Calculated properties

| Compound | Space group | measured | Method | V/N [Å³ per atom] |
|---|---|---|---|---|
| monoclinic BiScSn6O16 | C2/m, monoclinic | - | r2SCAN | 12 |
| LiCu2PSe4 | I-4 | - | HSE06+D3 | 20 |
| orthorhombic CsAgThTe3 | Cmcm, orthorhombic | - | r2SCAN | 38 |
| cristobalite-type boron phosphate | I-4, tetragonal | volume 10.38 Å³/atom (diffraction) | r2SCAN | 11 |